Simulation summary

| Compound | Symmetry | Case | observed | Theory | Remark | Result |
|---|---|---|---|---|---|---|
| orthorhombic Ga3AlAs3N | No. 25 | - | - | HSE06 | - | formation energy per atom -0.41 eV/atom |
| triclinic InPS2Se2 | No. 1 | - | - | PET-OMAD-S (machine-learned potential) | - | incompressibility 19 GPa |
| tetragonal Be2GePbP4 | No. 82 | - | - | r2SCAN | - | formation energy per atom -0.20 eV/atom |
| monoclinic Zr8AgAuIn2 | No. 12 | (001) biaxial strain, ε∥ = +3%, ε⊥ = 0 | - | r2SCAN | doubtful | E_strain 22.88 meV/atom |
| tetragonal YScInN3 | No. 107 | +0.8% (001) biaxial strain | - | LDA | - | mean atomic volume 12.7 Å^3/atom |
| hexagonal PdTe | - | +2.4% axial strain in the [1-100] direction | unstrained PdTe (P63/mmc): band gap 0 eV (a metal, no gap) | HSE12 | - | theoretical VBM–CBM gap 0.00 eV |
| hexagonal Na3Sr3AsSb2 | No. 189 | - | - | r2SCAN+D4+SOC | - | mean atomic volume 30.2 Å^3/atom |
| Ag2HgGeTeSSe2 | P1 | - | - | PET-OMAD-S (machine-learned potential) | - | formation energy per atom -0.15 eV/atom |
| W | Im-3m | - | plasma energy 7 eV (infrared surface-wave interferometry); W (Im-3m): product of resistivity and mean free path 10.1 10⁻¹⁶ Ω m² (film, by Fuchs' model, Fuchs-Sondheimer fit of resistivity against thickness) | r2SCAN+SOC | - | near-Fermi-level density of states (DOS, window half-width ≈ 0.4 eV) 0.395 states/eV per atom; free-carrier plasma energy averaged over all directions 6.792 eV; ρ × λ (directional average) 10.25 10⁻¹⁶ Ω m² |
| Al5GaSn | P4/mmm | on the lattice of Mg5GaSn | - | HSE06 | - | theoretical VBM–CBM gap 0.00 eV |
| Mn2InB2 | Cmmm | - | - | WC | - | theoretical VBM–CBM gap 0.00 eV |
| Sc2CrN3 | I4/mmm | - | - | PBEsol+DMFT | not the ground state | max. long-lived d moment (PM state) 2.854 μ_B; instantaneous d-shell moment (maximum over sites) 3.077 μ_B |
| monoclinic Li3H3P2 | No. 6 | - | - | PBEsol | without LO-TO splitting | highest-frequency Γ mode without LO–TO splitting 2230 cm^-1 |
| hexagonal GaN | - | - | volume 11.52 Å³/atom (diffraction) | PBEsol | - | mean atomic volume 11.4 Å^3/atom |
| orthorhombic SiC | No. 44 | P = 5 GPa | SiC (R3m) at ambient pressure: volume 10.35 Å³/atom (diffraction) | r2SCAN | - | mean atomic volume 10.6 Å^3/atom |
| orthorhombic Y4AsBiSb2 | No. 65 | - | - | MACE-MPA-0 (machine-learned potential) | - | mean atomic volume 29.1 Å^3/atom |